Simulation summary

BLYP gives pyrite-type PtAs2 a volume of 19.9 Å³/atom. Experimentally, it has a volume of 17.70 Å³/atom (diffraction).

N12-SX gives Y2TaN3O [Immm] (at 10 GPa) a computed smallest direct gap of 1.237 eV.

PBEsol gives InFeIr2 [Fm-3m] (on the lattice of MgFeIr2) an elastic constant C12 of 319.0 GPa, an elastic constant C44 of 146.0 GPa, a largest spin moment on one atom of 3.046 μB and a Poisson's ratio (Hill average) of 0.394.

PBEsol predicts that Cr3Ni [Pm-3n] (+0.5% biaxial strain in the (001) plane) has a reflectance at 589 nm of 71.27 %, a refractive index at 589 nm of 3.355, an extinction coefficient at 589 nm of 5.268, a refractive index at 193 nm of 0.926 and an extinction coefficient at 193 nm of 2.293.

v2-sregTM gives C3Si7 [Cm] (+1.6% biaxial strain in the (001) plane) a density of states within about 0.2 eV of the Fermi level of 0.099 states/eV per atom.

HSE06+BSE predicts that SiCl4 [I-43m] has a binding energy of the lowest direct exciton of 3.085 eV, an energy of the lowest bright exciton of 5.437 eV and a refractive index at 589 nm with excitons of 1.619.

r2SCAN+rVV10 gives ZrMoS2Te2 [P-6m2] a formation energy of -0.98 eV/atom.

LDA gives Rb2KNF6 [Fm-3m] a static dielectric constant of 18.3.